First-principles data

Task: estimate the PBE+U+D3(BJ) result for tetragonal ZnMg5O6 (P4/mmm, No. 123).
Answer: Hill-averaged shear modulus G_H 117.7 GPa, Young's modulus (Voigt–Reuss–Hill average) 284.2 GPa, C11 329.0 GPa, C12 59.02 GPa and C13 97.08 GPa

Q: What does DFT (PBEsol) give for BiAlO3 (P4mm)?
A: The calculated direct gap E_g,dir is 2.415 eV.

Q: What does DFT (PBEsol) give for Ga6P2As3Sb (Cm) (+6.75% shear strain between [100] and [010]) (remark: doubtful: the gap is so narrow that the bands may be crossed or inverted)?
A: The calculated direct gap E_g,dir is 0.148 eV.

Q: What does DFT-LDA give for tetragonal Hg5S4Te (I-4m2, No. 119) (+3% biaxial strain in the (100) plane, other dimensions held)?
A: The calculated bandgap is 0.0 eV.

Q: What does DFT-LDA give for Ag2GaVTe4 (I-4) (+3% uniaxial strain along [001])?
A: The volume is 29 Å3/atom.

Task: estimate the DFT (PBE) result for rhombohedral BTO (-1% biaxial strain in the (0001) plane).
Answer: strain energy E_s 2.680 meV atom⁻¹ and mean biaxial stress (tension positive) -2.954 GPa

Task: estimate the r2SCAN meta-GGA result for cubic LaFeO3 (lanthanum orthoferrite) (Pm-3m, No. 221).
Answer: net magnetization 0.7 μB per atom
As measured, LaFeO3 (orthorhombic perovskite, Pnma) has a saturation moment per atom of 0.0088 μB (single crystal, in a saturating field, weak ferromagnetic moment of canted antiferromagnet).

Q: What does DFT (PBE) give for tetragonal HgCdSe2 (P-4m2, No. 115) (+0.5% biaxial strain in the (001) plane)?
A: The strain energy E_s is 0.143 meV atom⁻¹ and the mean biaxial stress (tension positive) is 0.159 GPa.

Task: estimate the DFT (PBE) result for HfZr3O8 (P-4m2) (+1.2% uniaxial strain along [001]).
Answer: volume 12 Å3/atom

Q: What does MACE-MPA-0 (machine-learned potential) give for trigonal Sb4GaAlAs6 (P3m1, No. 156)?
A: The volume is 31 Å3/atom.

Task: estimate the DFT-LDA result for TiWCN (R3m).
Answer: electronic DOS in a window of about ±0.2 eV centered on the Fermi energy 0.330 states/eV per atom and Fermi-surface average of v_F 6.288 10⁵ m/s

Task: estimate the DFT (PBEsol) result for orthorhombic TaBiSr2O6 (Pmm2, No. 25) (at 6 GPa).
Answer: lattice parameter along the a axis 3.938 angstrom, cell length b 7.559 angstrom, lattice constant c 5.163 angstrom, D_calc 7.144 g/cm3, nearest-neighbor distance averaged over all atoms 2.075 angstrom and shortest Sr nearest-neighbour distance 2.364 angstrom

Task: estimate the DFT-LDA result for CuAu-ordered GaInP2 (remark: without LO-TO splitting).
Answer: highest Γ-point phonon frequency 347 1/cm
Experiment gives GaInP2 (alloy, F-43m) a highest zone-centre phonon of 372 cm⁻¹ (infrared transmission).

Q: What does DFT (PBE) give for monoclinic Sn4SSe2Te (C2/m, No. 12)?
A: The calculated bandgap is 0.0 eV.

Task: estimate the r2SCAN meta-GGA result for orthorhombic Ta2O5 (tantala) (Pmm2, No. 25) (+0.75% shear strain between [001] and [100]).
Answer: electron effective mass 0.59 m_e

Q: What does DFT (PBEsol) give for Co8Sb3As (P4mm) (spins ferromagnetic) (remark: doubtful)?
A: The spin polarization ratio near the Fermi energy is -49.60 % and the largest on-site spin moment is 1.366 Bohr magnetons.

Q: What does MACE-MPA-0 (machine-learned potential) give for hexagonal SnCu3 (P6_3/mmc, No. 194) (+1.5% uniaxial strain along [1-100])?
A: The lowest optical phonon frequency at Γ (imaginary shown as negative) is 74.57 1/cm.

Task: estimate the DFT (PBEsol) result for rhombohedral Co9NbTa2 (R3m, No. 160).
Answer: ΔH_f -0.3 eV/atom

Task: estimate the DFT (PBE) result for SrNbRu2Si2 (P4mm) (on the lattice of SrHfRu2Si2).
Answer: nearest-neighbor distance averaged over all atoms 2.611 angstrom and Nb-site bond length averaged over the 9 nearest neighbours 2.817 angstrom

Task: estimate the EAM (force field) result for awaruite (FeNi3) (-0.5% uniaxial strain along [001]).
Answer: volume 10 Å3/atom
In experiments on unstrained FeNi3 (Pm-3m), the volume is 11.14 Å³/atom (diffraction).

Q: What does DFT (PBE) give for hexagonal Au2PtNi (P-6m2, No. 187) (on the lattice of PdPtAu2)?
A: The net magnetization is 0.1 μB per atom.

Q: What does DFT (PBE) give for zincblende gallium(III) arsenide?
A: The Hill-averaged Poisson ratio is 0.229, the Vickers hardness predicted by an empirical model is 6.118 GPa, the longitudinal sound velocity v_l (polycrystalline) is 4.770 km/s, the transverse elastic wave velocity in the polycrystal is 2.829 km/s and the elastic Debye temperature θ_D is 324.6 K.
Experimentally, it has a Poisson's ratio of 0.244 (isotropic average of measured elastic constants), a Knoop hardness of 750 kgf/mm² (cubic, 298 K), a longitudinal speed of sound of 5.24 km/s, a transverse speed of sound of 3.35 km/s (300 K) and a Debye temperature of 344 K (cubic).

Q: What does HSE06@PBE give for hexagonal W2SSe3 (P-6m2, No. 187)?
A: The calculated bandgap is 1.0 eV.

Task: estimate the HSE03 result for rocksalt lead(II) telluride.
Answer: calculated direct gap E_g,dir 0.939 eV
Experiment gives PbTe (Fm-3m) a smallest direct gap of 0.32 eV (rocksalt, 300 K).